{"compound": "Hg2SnGeP4", "space_group": "I-4", "method": "GGA-PBEsol", "mean atomic volume [Å^3/atom]": 24}
{"compound": "tetragonal La2W4Pb3SiC2", "space_group": "I4mm", "method": "MACE-MPA-0 (machine-learned potential)", "stiffness matrix element C44 [GPa]": 42.27, "maximum zone-centre vibrational frequency of the computational cell [cm^-1]": 655.8, "polycrystalline Poisson's ratio ν (Hill average)": 0.312, "longitudinal wave speed cL in a polycrystal [km s⁻¹]": 3.988, "isotropic aggregate VS [km s⁻¹]": 2.085, "elastic Debye temperature θD [K]": 256.2}
{"compound": "trigonal MgSrAu2Zn2", "space_group": "P-3m1", "method": "PET-OMat-S (machine-learned potential)", "stiffness matrix element C44 [GPa]": 19.52, "polycrystalline Poisson's ratio ν (Hill average)": 0.317, "longitudinal wave speed cL in a polycrystal [km s⁻¹]": 3.245, "isotropic aggregate VS [km s⁻¹]": 1.681, "elastic Debye temperature θD [K]": 201.4}
{"compound": "monoclinic Zr3Ir6FeCo2", "space_group": "C2/m", "method": "GGA-PBEsol", "remark": "not the ground state", "incompressibility [GPa]": 255}
{"compound": "Ba2NiCuAs2", "space_group": "P-6m2", "method": "PET-OMat-S (machine-learned potential)", "mean atomic volume [Å^3/atom]": 25}
{"compound": "orthorhombic Tl4InP3S3", "space_group": "Pmm2", "method": "rSCAN", "remark": "doubtful: it includes the strain energy of another functional's geometry", "energy relative to the composition-weighted average of In5P3S3 and Tl5P3S3 in their Pmm2 forms [meV atom⁻¹]": 11.98}
{"compound": "wurtzite BP", "space_group": "P63mc", "method": "PET-OMAD-S (machine-learned potential)", "mean atomic volume [Å^3/atom]": 12, "lab value": "BP (F-43m): volume 11.68 Å³/atom (diffraction)"}
{"compound": "trigonal Pd2Ga3", "space_group": "P-3m1", "method": "GGA-PBEsol", "softest optical mode frequency at q = 0 (negative if unstable) [cm^-1]": 99.94}
{"compound": "orthorhombic Al3As2Sb", "space_group": "Imm2", "method": "GGA-PBEsol", "isotropic aggregate VS [km s⁻¹]": 3.008, "elastic Debye temperature θD [K]": 341.7}
{"compound": "CaZn2Si2", "space_group": "I4/mmm", "method": "LDA", "softest optical mode frequency at q = 0 (negative if unstable) [cm^-1]": -61.97}
{"compound": "tetragonal K2LiScI2Br4", "space_group": "I4/m", "system": "+1.5% biaxial strain in the (110) plane, other dimensions held", "method": "DD-r²SCANH", "computed electronic band gap [eV]": 5.5}
{"compound": "Fe5Ga", "space_group": "Cmmm", "method": "HSE", "incompressibility [GPa]": 130}
{"compound": "monoclinic Mg3ZnSi2O8", "space_group": "Cm", "system": "+3% uniaxial strain along [001]", "method": "rigid-ion Morse (force field)", "softest optical mode frequency at q = 0 (negative if unstable) [cm^-1]": 76.19}
{"compound": "LuHfNO2", "space_group": "I212121", "method": "WC", "remark": "doubtful: it includes the strain energy of another functional's geometry", "formation energy from the elements [eV per atom]": -3.0}
{"compound": "D022 VPt3", "space_group": "I4/mmm", "method": "GGA-PBEsol", "remark": "without LO-TO splitting", "ω_max(Γ) [cm^-1]": 182}
{"compound": "rhombohedral rubidium azide (RbN3)", "space_group": "R-3m", "method": "PET-MAD-S 1.6 (machine-learned potential)", "mean atomic volume [Å^3/atom]": 24}
{"compound": "tetragonal TlGe2Sb", "space_group": "I-42d", "method": "GGA-PBEsol", "stiffness matrix element C33 [GPa]": 62.77, "stiffness matrix element C44 [GPa]": 26.72, "polycrystalline Poisson's ratio ν (Hill average)": 0.297, "longitudinal wave speed cL in a polycrystal [km s⁻¹]": 3.295, "isotropic aggregate VS [km s⁻¹]": 1.769, "elastic Debye temperature θD [K]": 189.7}
{"compound": "orthorhombic Ag5Al3", "space_group": "Cmmm", "method": "GGA-PBEsol", "formation energy from the elements [eV per atom]": -0.1}
{"compound": "rhombohedral Cd3ZnTe4", "space_group": "R3m", "method": "rMS-RPBEl", "conduction-band effective mass [m_e]": 0.08}
{"compound": "Y3LiAl3Ge2", "space_group": "P-62m", "method": "HSE03", "DOS within ~0.2 eV of EF [states/eV per atom]": 0.342}
{"compound": "monoclinic Cs2Na3LiF6", "space_group": "C2", "method": "r²SCAN+D3(BJ)-ATM", "⟨ε∞⟩": 2.126, "directionally averaged long-wavelength refractive index": 1.458}
{"compound": "alpha-quartz germanium dioxide", "system": "-1.6% uniaxial strain along [1-100]", "method": "GGA-PBEsol", "mean atomic volume [Å^3/atom]": 14, "lab value": "unstrained GeO2 (P3121): volume 13.54 Å³/atom (298 K, diffraction)"}
{"compound": "rhombohedral Li2MgZnN2", "space_group": "R3m", "system": "+4.5% shear strain between [11-20] and [1-100]", "method": "GGA-PBEsol", "remark": "without LO-TO splitting", "ω_max(Γ) [cm^-1]": 554}
{"compound": "trigonal TiV2Si2C5", "space_group": "P3m1", "system": "on the lattice of TiNb2Si2C5", "method": "GGA-PBEsol", "remark": "without LO-TO splitting", "ω_max(Γ) [cm^-1]": 699}